Computed values

| crystal | functional | atomic volume [Å³/atom] | expt. |
|---|---|---|---|
| AuCu3-type TmIn₃ | r2SCAN | 24.5 | volume 23.53 Å³/atom (diffraction) |